Calculated properties

SrZn2PAs in P3m1 was studied in DFT-PBEsol, where its wavenumber of the lowest-lying optical phonon at the Brillouin zone centre (negative if imaginary) equals 74.11 1/cm. Ag3Au3Sn2 in Pm was studied in DFT-r2SCAN, where its density of states N(E) averaged over approximately E_F ± 0.2 eV equals 0.261 states/eV per atom. WCu in Cmme was studied in PET-OMat-S (machine-learned potential), where its volume equals 14.3 Å3/atom. Experimentally, NaMnO2 (P-1) has an ordered moment of 2.92 μB (for Mn, neutron powder diffraction). sodium manganese(III) oxide in P-1 was studied in DFT (LDA), where its maximum local spin moment equals 3.725 μB.